Formula  Symmetry  Functional  Volume [Å^3/atom]  measured
CaBe2N2  I4/mcm  r²SCANh  10  volume = 10.64 Å³/atom (diffraction)